Compound	Space group	System	Theory	Result	experiment
Ti-Ni-Cu compound TiNi<sub>2</sub>Cu	P4/mmm	-	r2SCAN meta-GGA	mean atomic volume 11.9 Å³ per atom	-
sodium copper manganese fluoride (Na<sub>2</sub>CuMnF<sub>6</sub>)	P2<sub>1</sub>/c	-	r²SCAN+U	theoretical VBM–CBM gap 0.33 eV	-
NaLuSe2	R-3m	-	r2SCAN meta-GGA	mean atomic volume 24.6 Å³ per atom	-
lithium lutetium iron oxide (Li<sub>2</sub>Lu<sub>2</sub>FeO<sub>5</sub>)	P2<sub>1</sub>/m	-	a learned potential, which relaxed it where DFT didn't	average atomic volume at the MLIP-relaxed geometry 11.06 Å³ per atom; MLIP formation energy of the MLIP-relaxed structure -2.900 eV per atom; ΔE<sub>hull</sub> from MLFF-only structural relaxation 67 meV per atom	-
thallium barium mercury fluoride (Tl<sub>2</sub>BaHgF<sub>6</sub>)	R3	-	DFT (PBEsol)	calculated density 6.81 g cm⁻³	-
Co-Nb-Sn compound Co<sub>2</sub>NbSn	I4/mmm	-	r2SCAN meta-GGA	calculated density 9.46 g cm⁻³; cohesive energy per atom 4.87 eV per atom	Co2NbSn (AlCu2Mn type, Fm-3m): density 9.43 g/cm³ (X-ray density)
potassium hexafluoropalladate(IV)	P-3m1	-	r²SCANh	heat of formation -2.35 eV per atom	formation enthalpy -2040 kJ/mol, or -2.349 eV per atom (at 298 K, by solution calorimetry)
Nb-Hg compound Nb<sub>3</sub>Hg	Pm-3n	-	r2SCAN meta-GGA	largest site-resolved magnetic moment 0.13 μB; magnetisation μ<sub>0M</sub> 0.10 T; absolute spin polarisation at the Fermi level 24 %; energy of the lowest non-ferromagnetic order relative to the ferromagnetic state 1 meV per magnetic atom	-
lithium calcium tantalum oxide (Li<sub>2</sub>CaTa<sub>2</sub>O<sub>7</sub>)	I4/mmm	-	r²SCAN+rVV10	calculated density 6.34 g cm⁻³; formation energy with respect to competing phases 33 meV per atom; cohesive energy per atom 6.56 eV per atom	-
AsNTh	P4/nmm	no spin	r2SCAN meta-GGA	heat of formation -1.50 eV per atom	-
scandium beryllium silicide (Sc<sub>6</sub>Be<sub>16</sub>Si<sub>7</sub>)	Fm-3m	-	r2SCAN meta-GGA	calculated density 2.91 g cm⁻³; formation energy with respect to competing phases 261 meV per atom; cohesive energy per atom 4.21 eV per atom; D(E<sub>F</sub>) 0.36 per eV per atom	-
Cl<sub>3</sub>IrS	C2	-	r2SCAN meta-GGA	ε<sub>elec</sub> from r2SCAN 4.47	-